DFT results

tetragonal SnCd$_3$S$_4$ (P4/mmm, No. 123) | PET-OMAD-S (machine-learned potential) | elastic stiffness constant C$_{44}$ 25.00 GPa | Poisson's ratio (Voigt–Reuss–Hill average) 0.309 | longitudinal sound speed in the polycrystalline material 4.394 km s⁻¹ | transverse sound velocity v$_t$ of the polycrystalline aggregate 2.309 km s⁻¹ | Debye temperature from elastic constants 280.4 K
tetragonal CsN$_2$ (I4/mmm, No. 139) | revPBE | E$_{form}$ -0.30 eV atom⁻¹
cubic Ag$_2$Na (Fd-3m, No. 227), +1.5% biaxial strain in the (001) plane | GGA-PBE | cell volume per atom 22.1 Å³/atom [expt.: unstrained Ag2Na (Fd-3m): volume = 20.72 Å³/atom (diffraction)]
ringwoodite (Mg$_2$SiO$_4$), -1.6% biaxial strain in the (001) plane | GGA-PBEsol | cell volume per atom 9.2 Å³/atom [expt.: unstrained Mg2SiO4 (Fd-3m): volume = 9.36 Å³/atom (diffraction)]